{"formula": "AuSn3", "sg": "Pm-3m", "xc": "PET-OMAD-S (machine-learned potential)", "atomic volume [Å³/atom]": 23.7}
{"formula": "tetragonal lithium indium oxide", "xc": "MACE-MPA-0 (machine-learned potential)", "atomic volume [Å³/atom]": 11.4}
{"formula": "B2 ruthenium aluminide", "measured": "volume 13.39 Å³/atom (diffraction)", "xc": "r2SCAN", "atomic volume [Å³/atom]": 13.3}
{"formula": "InP (indium phosphide)", "case": "4 GPa", "measured": "InP (F-43m) at ambient pressure: volume 25.27 Å³/atom (diffraction)", "xc": "GFN1-xTB (tight binding)", "atomic volume [Å³/atom]": 25.3}
{"formula": "Cu3Au-type Cu3Pd", "measured": "volume 12.56 Å³/atom (diffraction)", "xc": "PBEsol", "atomic volume [Å³/atom]": 12.2}
{"formula": "YCu", "sg": "Pm-3m", "xc": "PBEsol", "atomic volume [Å³/atom]": 20.1}
{"formula": "Cs2GeCl6 (cesium hexachlorogermanate)", "sg": "Fm-3m", "measured": "volume 29.56 Å³/atom (diffraction)", "xc": "r2SCAN", "atomic volume [Å³/atom]": 30.6}
{"formula": "HgNa2O2", "sg": "I4/mmm", "case": "(001) biaxial strain, ε = -3%", "measured": "unstrained HgNa2O2 (I4/mmm): volume 15.58 Å³/atom (diffraction)", "xc": "PBE+D3", "atomic volume [Å³/atom]": 15.1}